[vdW-DF2] Ag1 H8 Li2 N4 Na1 in C2, +2.4% uniaxial strain along [001]: me* = 0.56 m0
[rigid-ion Morse (force field)] Ge1 O4 Zr1 in P4̄m2: cell volume per atom = 10.9 Å³ per atom [measured: Ge1 O4 Zr1 (I41/a): volume 10.41 Å³/atom (diffraction)]
[GGA-PBEsol] Ba3 In2 O6 in I4/mmm, -1.2% uniaxial strain along [001]: unit cell dimension a = 4.196 Å, length of lattice vector c = 21.26 Å, volumetric mass density = 6.544 g cm⁻³, average nearest-neighbor distance ⟨dNN⟩ = 2.235 Å, shortest center-to-vertex distance in the In coordination polyhedron = 2.064 Å, maximum distance from In to its first-shell neighbors = 2.133 Å [measured: unstrained Ba3 In2 O6 (I4/mmm): a = 4.192, c = 21.689 Å (diffraction)]
[LDA] columbite TiO₂: cell volume per atom = 9.9 Å³ per atom [measured: TiO2 (P42/mnm): volume 10.41 Å³/atom (diffraction)]
[PBE+U] Ag4CoNi3O8 in C2/m: magnetic moment = 0.06 Bohr magnetons per atom
[vdW-DF] MgCd2Se3 in P21, -0.5% uniaxial strain along [010]: calculated VBM–CBM gap = 1.48 eV
[MACE-MPA-0 (machine-learned potential)] cubic SrZrO₃ in Pm3̄m, at 4.5 GPa: shear modulus (VRH average) = 93.09 GPa, Young's modulus E in the Hill approximation = 237.2 GPa, second-order elastic constant C11 = 353.4 GPa, second-order elastic constant C12 = 86.05 GPa, second-order elastic constant C44 = 72.81 GPa, νH = 0.274 [measured: SrZrO3 (Pnma) at ambient pressure: Poisson's ratio 0.25; SrZrO3 (perovskite, Pnma) at ambient pressure: Young's modulus 170 GPa]
[PET-MAD-S 1.6 (machine-learned potential)] Mo2 Nb1 Ta1 in P2/m, +3.6% uniaxial strain along [100]: strain-induced change in total energy = 8.150 meV/atom, applied uniaxial stress (σ > 0 for tension) = 4.152 GPa
[GGA-PBE] rock-salt VN in Fm-3m: density of states within about 0.2 eV of the Fermi energy = 0.866 states/eV per atom, average vF = 4.338 10⁵ m/s, shear modulus (VRH average) = 162.6 GPa, Young's modulus E in the Hill approximation = 416.3 GPa, second-order elastic constant C11 = 618.2 GPa, second-order elastic constant C12 = 164.6 GPa [measured: shear modulus 142 GPa (NaCl type), Young's modulus 357 GPa (NaCl type); VN (cubic, Fm-3m): C11 530 GPa (epitaxial single-crystal film on MgO(001), 1.2 um thick, SAW velocity directional variation), C12 142 GPa (epitaxial single-crystal film on MgO(001), 2.6 um thick, SAW velocity directional variation)]
[PBE0@PBE] Ba3 O7 Sn2 in I4/mmm: calculated VBM–CBM gap = 4.22 eV
[LDA] Fe1 Te4 Ti1 in P2/m (remark: doubtful: it includes the strain energy of another functional's geometry): formation energy from the elements = -0.31 eV per atom
[TPSS] Mo3 S8 W1 in P6̄m2, -2.4% biaxial strain in the (0001) plane (remark: doubtful: it includes the strain energy of another functional's geometry): strain-induced change in total energy = -0.086 meV/atom
[GFN1-xTB (tight binding)] S1 Se3 W2, 2D form: average two-dimensional elastic modulus E2D = 108.6 N/m
[PET-MAD-S 1.6 (machine-learned potential)] rock-salt TiC in Fm-3m: bulk modulus = 247 GPa [measured: bulk modulus 242 GPa (NaCl structure, from elastic constants)]
[GGA-PBEsol] Al2 As1 Sb1 in R3m, -1.5% uniaxial strain along [0001]: avg. transverse strain εT = 0.348 %
[WC] Na2 O3 Si1 in Cmc2₁ (remark: doubtful): mh* (harmonic average over directions) = 3.225 m0
[GGA-PBE] hexagonal Ta₅Si₃ in P6₃/mcm (remark: doubtful: it includes the strain energy of another functional's geometry): formation energy from the elements = -0.49 eV per atom [measured: Ta5Si3 (I4/mcm): formation enthalpy -335 kJ/mol, or -0.434 eV/atom (298 K)]
[GGA-PBEsol] Cd1 N2 Rb1 Y1 in P222, +2.4% biaxial strain in the (100) plane: unit cell dimension a = 5.879 Å, b = 6.266 Å, length of lattice vector c = 6.841 Å, volumetric mass density = 4.148 g cm⁻³, average nearest-neighbor distance ⟨dNN⟩ = 2.501 Å, shortest center-to-vertex distance in the Cd coordination polyhedron = 2.382 Å
[GGA-PBE] Ba4 Hf2 O12 Ti1 Zr1 in I4mm, -1.5% uniaxial strain along [100], other dimensions held: average nearest-neighbor distance ⟨dNN⟩ = 2.209 Å, shortest center-to-vertex distance in the Ti coordination polyhedron = 1.927 Å, maximum distance from Ti to its first-shell neighbors = 2.123 Å
[GGA-PBEsol] Nb1 Ru1 in Pm3̄m, on the lattice of ZrRu: density of states within about 0.2 eV of the Fermi energy = 1.760 states/eV per atom, average vF = 3.030 10⁵ m/s, second-order elastic constant C11 = 76.21 GPa, second-order elastic constant C12 = 218.3 GPa, second-order elastic constant C44 = 48.87 GPa
[r²SCAN] Be1 Mn2 S2 Se1 in P3m1, on the lattice of BeZn2S2Se: density of states within about 0.2 eV of the Fermi energy = 0.086 states/eV per atom, spin polarization near EF = -21.23 %, largest on-site spin moment = 4.381 μ_B
[PBE+D3(BJ)] F6 Li2 V1 in P3̄m1: unit cell dimension a = 5.700 Å, length of lattice vector c = 4.794 Å, volumetric mass density = 2.202 g cm⁻³, average nearest-neighbor distance ⟨dNN⟩ = 1.800 Å
[GGA-PBE] Ge3 N8 Si3 in R3 (remark: doubtful): mh* (harmonic average over directions) = 1.499 m0
[GGA-PBE] Ag1 Br1 I1 Na1 in R3m: formation energy from the elements = -0.91 eV per atom
[GGA-PBE] monoclinic ZrO₂ in P2₁/c, -2% biaxial strain in the (001) plane: me* = 1.47 m0
[RPBE] Al1 Hf2 O7 Sc1 in C2 (remark: doubtful): mh* (harmonic average over directions) = 2.529 m0
[GGA-PBE] Ge1 O4 Sn1 in Cmmm, +3% biaxial strain in the (010) plane: maximum distance from O to its first-shell neighbors = 2.109 Å, out-of-plane strain normal to (010) = -0.611 %
[GGA-PBEsol] Cd1 Mg3 O4 in Pm3̄m, +2% biaxial strain in the (001) plane: lowest optical phonon frequency at Γ (imaginary shown as negative) = 125.2 cm⁻¹, mean high-frequency relative permittivity = 4.009, direction-averaged n(0) = 2.002, Δn (ne − no) = -0.015
[PBEsol+D3(BJ)] As1 Hg1 I1 Zn1 in P3m1 (remark: without LO-TO splitting): top zone-centre optical mode = 257 cm⁻¹
[rev-vdW-DF2] Ge3Cl8 in P21/c, +0.8% uniaxial strain along [010]: unit cell dimension a = 6.889 Å, b = 6.331 Å, length of lattice vector c = 13.20 Å, volumetric mass density = 3.102 g cm⁻³, average nearest-neighbor distance ⟨dNN⟩ = 2.369 Å, shortest center-to-vertex distance in the Ge coordination polyhedron = 2.280 Å
[PW91] Bi2 Ge1 Sb2 Te7 in P3̄m1 (remark: doubtful: it includes the strain energy of another functional's geometry): formation energy from the elements = -0.16 eV per atom
[GGA-PBEsol] In2 N5 Sc3 in I4/mmm, -3% biaxial strain in the (001) plane: out-of-plane strain normal to (001) = 2.426 %